Calculated properties

According to PET-MAD-S 1.6 (machine-learned potential), Mo2ZnO4 (Fd-3m) (-0.75% uniaxial strain along [110]) has a strain energy per atom of 0.007 meV per atom and a uniaxial normal stress (compression negative) of -0.110 GPa.

According to SevenNet-l3i5 (machine-learned potential), Cu2HgSiSeS2Te (Cm) (+3% uniaxial strain along [001]) has a strain energy per atom of 2.922 meV per atom and a uniaxial normal stress (compression negative) of 1.431 GPa.

According to HSE06+D3, InAlCl6 (C2) (+1.5% uniaxial strain along [100], other dimensions held) has a strong optical absorption onset E_onset at 10 μm⁻¹ of 5.598 eV, a spectral reflectance at 589 nm of 7.834 %, a refractive index at 589 nm of 1.777, a k at 589 nm of 0.000, a refractive index at 193 nm of 1.987 and a k at 193 nm of 0.381.

According to vdW-DF3-opt2, Zr2TiS3Se3 (R3) (remark: doubtful: it includes the strain energy of another functional's geometry) has a heat of formation of -1.46 eV/atom.

According to LDA, Fe6GaTl (P4/mmm) (+1.5% biaxial strain in the (001) plane, other dimensions held) has a computed band gap of 0.00 eV.

According to DD-PBE0, Hf2ZrSnO8 (P-42m) has a strong optical absorption onset E_onset at 10 μm⁻¹ of 6.148 eV, a spectral reflectance at 589 nm of 12.49 %, a refractive index at 589 nm of 2.093, a k at 589 nm of 0.000, a refractive index at 193 nm of 2.757 and a k at 193 nm of 0.333.

According to MACE-MPA-0 (machine-learned potential), TaCoNiAl5 (Pmm2) has a GH of 70.04 GPa, a Hill-averaged Young's modulus of 181.3 GPa, a Poisson's ratio (Voigt–Reuss–Hill average) of 0.294, a polycrystalline P-wave velocity of 6.101 km s⁻¹, a S-wave velocity of the polycrystalline material of 3.294 km s⁻¹ and a ΘD (elastic) of 454.8 K.

At the PBEsol level, Na2Ta2Se3S (P3m1) (-2% biaxial strain in the (0001) plane) shows an electron band mass of 0.42 mₑ.

According to N12, BaCoBi2 (Cmcm) (no spin) (remark: doubtful: it includes the strain energy of another functional's geometry) has an energy relative to the ferromagnetically initialized state of -45.69 meV per Co atom.

At the rev-vdW-DF2 level, CuAlTe2 (Pm) shows a heat of formation of -0.27 eV/atom.

According to HSE12s, Fe2Co2Cu5Au3 (Cm) (-1% biaxial strain in the (001) plane) has a magnetization M of 0.94 Bohr magnetons per atom.

According to BEEF-vdW, MgSc3N (Cmmm) has a mean atomic volume of 18.7 A^3/atom.

At the EAM (force field) level, Mo2Ni (I4/mcm) (-0.8% biaxial strain in the (001) plane) shows a strain energy per atom of 2.675 meV per atom and an average in-plane stress (σxx + σyy)/2 (tensile > 0) of -3.791 GPa.

According to r2SCAN, Sr2OTe (P4/nmm) (at 4 GPa) has a strong optical absorption onset E_onset at 10 μm⁻¹ of 3.433 eV, a spectral reflectance at 589 nm of 17.20 %, a refractive index at 589 nm of 2.417, a k at 589 nm of 0.001, a refractive index at 193 nm of 2.029 and a k at 193 nm of 1.764.

According to r2SCAN, Sn2Cd2Se3Te (C2/m) (at 0.5 GPa) has a lattice constant a of 13.86 Å, a b lattice parameter of 4.235 Å, a cell parameter along the c axis of 7.252 Å, a mass per unit volume of 6.562 g cm⁻³, an average nearest-neighbor distance ⟨dNN⟩ of 2.870 Å and a shortest Te–neighbor distance in the first coordination shell of 3.023 Å.

At the HSE06 level, BaSnF6 (Fm-3m) shows an electron band mass of 0.68 mₑ.

At the r2SCAN level, tin dioxide (C2/m) shows a mass per unit volume of 6.506 g cm⁻³, an average nearest-neighbor distance ⟨dNN⟩ of 2.058 Å, a lattice constant a of 14.91 Å, a b lattice parameter of 3.204 Å, a cell parameter along the c axis of 4.840 Å and a conventional unit-cell parameter β of 93.29 °. Experimentally, SnO2 (tetragonal, P42/mnm) has a density of 7 g/cm³.

According to MACE-MPA-0 (machine-learned potential), W5Ge3 (I4/mcm) (-3% biaxial strain in the (001) plane) has a mean atomic volume of 14.6 A^3/atom.

According to LDA, NbPtCu4 (F-43m) (remark: doubtful: it includes the strain energy of another functional's geometry) has a heat of formation of -0.18 eV/atom.

According to r2SCAN, Mo4GaGeC2 (P-6m2) has a mass per unit volume of 8.579 g cm⁻³, an average nearest-neighbor distance ⟨dNN⟩ of 2.271 Å, a lattice constant a of 3.107 Å, a cell parameter along the c axis of 12.74 Å and a Mo-site bond length averaged over the 3 nearest neighbours of 2.123 Å.

According to HSE06, YTiZrIr2 (I-4m2) has a computed band gap of 0.00 eV.

At the HSE06 level, BaCo3Ni2 (P6/mmm) (remark: doubtful: the cell isn't fully relaxed) shows a heat of formation of 0.09 eV/atom.

According to r2SCAN+SOC, B19 TiPd (Pmma) (+0.5% uniaxial strain along [001]) has a DOS near EF (about ±0.2 eV) of 1.032 states/eV per atom and an average electron speed at the Fermi level of 3.227 10⁵ m/s.

At the TASK level, niobium diselenide (C2/m) shows a computed band gap of 0.00 eV. When NbSe2 (P63/mmc) is measured, the band gap is 0 eV (a metal, no gap).